Simulation summary

Q: What does B3LYP give for AgCuHgS<sub>4</sub>Sn (space group I-4, No. 82) (+0.5% equibiaxial strain in (100))?
A: The computed minimum direct band gap is 1.021 eV.

Q: What does DFT-PBEsol give for trimolybdenum phosphide (space group Pm-3n, No. 223)?
A: The V/N is 14.0 Å³ per atom.
As measured, Mo3P (I-42m) has a volume of 14.46 Å³/atom (173 K, diffraction).

Q: What does DFT (LDA) give for NaCl-type barium monoxide (+1% equibiaxial strain in (110))?
A: The computed band gap is 1.78 eV.
In the lab, unstrained BaO (rocksalt, Fm-3m) shows a band gap of 4.0 eV.

Q: What does HSEsol give for BaRuAs (space group P4/nmm) (remark: without LO-TO splitting)?
A: The top zone-centre optical mode is 288 cm-1.

Q: What does PET-MAD-S 1.6+D3(BJ) (machine-learned potential) give for hydrogen (space group P6<sub>3</sub>/mmc, No. 194) (at 2 gigapascals)?
A: The V/N is 7.4 Å³ per atom.

Task: estimate the DFT-HSE06 result for AgCl<sub>5</sub>Cs<sub>2</sub>FTl (space group I4mm, No. 107) (remark: doubtful: it includes the strain energy of another functional's geometry).
Answer: ΔH<sub>mix</sub> relative to Cs<sub>2</sub>AgTlF<sub>6</sub> (Fm-3m) and Cs<sub>2</sub>AgTlCl<sub>6</sub> (Fm-3m) 13.68 meV atom⁻¹

Q: What does SOGGA give for As<sub>2</sub>Cd<sub>3</sub>HgP<sub>2</sub>Sb<sub>4</sub> (space group Cm, No. 8)?
A: The DOS near E<sub>F</sub> (about ±0.4 eV) is 0.370 states/eV per atom and the ΔH<sub>mix</sub> relative to Cd<sub>3</sub>HgSb<sub>4</sub>As<sub>4</sub> (R3m) and Cd<sub>3</sub>HgSb<sub>4</sub>P<sub>4</sub> (R3m) is 4.024 meV atom⁻¹.

Q: What does PET-OMAD-S+D3(BJ) (machine-learned potential) give for In<sub>2</sub>N<sub>4</sub>SnZn (space group I-4, No. 82)?
A: The wavenumber of the lowest-lying optical phonon at the Brillouin zone centre (negative if imaginary) is 119.5 cm-1, the directionally averaged lattice thermal conductivity κ<sub>L</sub> at 300 K is 44.55 W m⁻¹ K⁻¹, the in-plane (⊥ c) lattice thermal conductivity at 300 K is 45.79 W m⁻¹ K⁻¹, the c-axis κ<sub>lat</sub> at 300 K is 42.07 W m⁻¹ K⁻¹ and the average lattice thermal conductivity of the isotopically pure crystal at 300 K is 47.44 W m⁻¹ K⁻¹.

Task: estimate the PET-OMat-S (machine-learned potential) result for AuGeSb (space group P2<sub>1</sub>3, No. 198).
Answer: wavenumber of the lowest-lying optical phonon at the Brillouin zone centre (negative if imaginary) 47.60 cm-1

Task: estimate the DFT-r2SCAN result for F<sub>5</sub>Fr<sub>2</sub>Rh (space group P4/mmm, No. 123).
Answer: largest local magnetic moment (spin contribution) 0.000 μB

Task: estimate the MACE-MPA-0+D3(BJ) (machine-learned potential) result for α-boron (space group R-3m, No. 166) (+2.4% equibiaxial strain in (0001)).
Answer: strain-induced change in total energy 12.08 meV atom⁻¹ and avg. in-plane stress (+ = tension) 11.29 GPa

Q: What does DFT-PBEsol give for Al<sub>2</sub>As<sub>4</sub>Ga<sub>3</sub>Sb (space group Imm2, No. 44)?
A: The longitudinal wave speed c<sub>L</sub> in a polycrystal is 4.964 km/s, the shear sound speed (polycrystalline) is 2.844 km/s and the θ<sub>D</sub> from elastic constants is 326.6 K.